Computed values

At the the RPA on the bulk modulus (on r²SCAN's orbitals) level, AlGaNi (space group F-43m) shows a bulk modulus K calculated within the RPA of 115 GPa.
According to the RPA on the bulk modulus (on r²SCAN's orbitals), TaHfRb₂Te₆ (space group Fm-3m) has a bulk modulus K calculated within the RPA of 49 GPa.
Measurements on ZrGeO4 (I41/a) find a bulk modulus of 238 GPa (high-pressure angle-dispersive powder X-ray diffraction). At the the RPA on the bulk modulus (on r²SCAN's orbitals) level, scheelite-type zirconium germanate shows a bulk modulus K calculated within the RPA of 236 GPa.
At the the RPA on the bulk modulus (on r²SCAN's orbitals) level, Ti7Ru5Os4Sb4 (space group R3m) shows a bulk modulus K calculated within the RPA of 226 GPa.
At the the RPA on the bulk modulus (on r²SCAN's orbitals) level, Sc₂SbSe (space group Pmmn) shows a bulk modulus K calculated within the RPA of 76 GPa.
As measured, TiO2 (rutile, P42/mnm) has a bulk modulus of 215 GPa. According to the RPA on the bulk modulus (on r²SCAN's orbitals), brookite TiO2 (space group Pbca) has a bulk modulus K calculated within the RPA of 231 GPa.
At the the RPA on the bulk modulus (on r²SCAN's orbitals) level, dihafnium silicide (space group Pnma) shows a bulk modulus K calculated within the RPA of 140 GPa.
At the the RPA on the bulk modulus (on r²SCAN's orbitals) level, CaAl2O4 (space group P21/m) shows a bulk modulus K calculated within the RPA of 169 GPa.
According to the RPA on the bulk modulus (on r²SCAN's orbitals), Zn₂Re₆Zr₃Hf (space group P3m1) has a bulk modulus K calculated within the RPA of 218 GPa.
At the the RPA on the bulk modulus (on r²SCAN's orbitals) level, cobaltic oxide (space group R-3c) shows a bulk modulus K calculated within the RPA of 258 GPa.
At the the RPA on the bulk modulus (on r²SCAN's orbitals) level, Cs2RbScF6 (space group Fm-3m) shows a bulk modulus K calculated within the RPA of 38 GPa.
In experiments on Ir (Fm-3m), the bulk modulus is 365.79 GPa (298 K). According to the RPA on the bulk modulus (on r²SCAN's orbitals), fcc iridium (space group Fm-3m) has a bulk modulus K calculated within the RPA of 360 GPa.
According to the RPA on the bulk modulus (on r²SCAN's orbitals), Zn₅Y₄Ca (space group P4/mmm) has a bulk modulus K calculated within the RPA of 58 GPa.
According to the RPA on the bulk modulus (on r²SCAN's orbitals), beryllium silicon nitride (space group Pmc2₁) has a bulk modulus K calculated within the RPA of 241 GPa.
According to the RPA on the bulk modulus (on r²SCAN's orbitals), Al₃Co (space group C2/m) has a bulk modulus K calculated within the RPA of 113 GPa.
According to the RPA on the bulk modulus (on r²SCAN's orbitals), AlYB₄ (space group Cmmm) has a bulk modulus K calculated within the RPA of 179 GPa.